Computed values

[SevenNet-l3i5+D3(BJ) (machine-learned potential)] carbon dioxide (P6_222): formation energy per atom = -0.63 eV atom⁻¹
[DFT-PBEsol] Sb4Se2STe3 (Cm): volume = 28.0 Å³ per atom
[DFT-PBE] SnSi2O6 (C222) (remark: doubtful): harmonic average of the effective mass of holes over crystal directions = 1.990 mₑ
[DFT-PBE] Mg2CdZnO4 (Pm), -1.6% biaxial strain in the (001) plane: volume = 13.1 Å³ per atom
[DFT-PBEsol] Li2NbBiO6 (R3), R3 order with 60% unlike pairs: energy difference ΔE with respect to the R3 arrangement having 70% dissimilar-atom pairs = 16.57 meV atom⁻¹
[DFT-PBE] Nb3Co20C6 (Fm-3m): formation energy per atom = 0.01 eV atom⁻¹
[DFT-PBE] FeCo7 (Cmm2), +2% uniaxial strain along [010]: volume = 11.1 Å³ per atom
[SevenNet-l3i5 (machine-learned potential)] Ta2NbN3 (R32), +1.6% biaxial strain in the (10-10) plane: volume = 11.2 Å³ per atom
[DFT-PBEsol] ordered Hf0.8Zr0.2N (R-3m), at 6 GPa: volume = 11.2 Å³ per atom
[MS2] Au4N3Br2Cl (C2), +3% uniaxial strain along [100] (remark: doubtful): electronic density of states near the Fermi level (within about 0.2 eV) = 0.168 states/eV per atom
[SCAN] Sn2GeSiTe8 (P-42m) (remark: doubtful: it includes the strain energy of another functional's geometry): formation energy per atom = 0.13 eV atom⁻¹
[DFT-PBEsol] Sc2AlInN4 (Cmmm): mass density = 5.501 g/cm³, avg. NN distance rNN = 2.165 Å
[DFT-PBEsol] CsCl-type rhodium aluminide: electronic density of states near the Fermi level (within about 0.2 eV) = 0.259 states/eV per atom, polycrystalline shear modulus in the Voigt-Reuss-Hill approximation = 100.4 GPa, Young's modulus (Voigt–Reuss–Hill average) = 260.3 GPa, stiffness matrix element C11 = 315.4 GPa, stiffness matrix element C12 = 162.3 GPa, stiffness matrix element C44 = 120.3 GPa
[PW91] β-copper(I) chloride, +1% biaxial strain in the (0001) plane: volume = 20.6 Å³ per atom; vs experimental value: unstrained CuCl (P63mc): volume 21.25 Å³/atom (diffraction)
[PET-MAD-S 1.6+D3(BJ) (machine-learned potential)] Sn3S2Se4, 2D sheet, +0.8% biaxial strain in its plane: strain energy per atom = 1.460 meV atom⁻¹, average in-plane stress (tensile positive) = 0.701 N/m
[DFT-r2SCAN] Ta3Zr2NbN3 (Cm), +1% biaxial strain in the (001) plane: calculated band-gap energy = 0.00 eV